Calculated properties

compound, space group, case, method, remark, result, experiment
BaAlBO3F2, "P63/m, #176", -, PET-MAD-S 1.6+D3(BJ) (machine-learned potential), -, volume 11.9 Å³/atom, volume 12.12 Å³/atom (diffraction)
BaHgSe2, Amm2, +1% uniaxial strain along [100], EV93, -, mean electronic relative permittivity 6.687; long-wavelength refractive index (mean over directions) 2.586, -
Pb4SSeTe2, R3m, -, DFT (PBEsol), -, calculated band gap 0.70 eV, -
Heusler MnCo2Si, Fm-3m, -, AM05, without LO-TO splitting, highest zone-center phonon 333 cm-1, -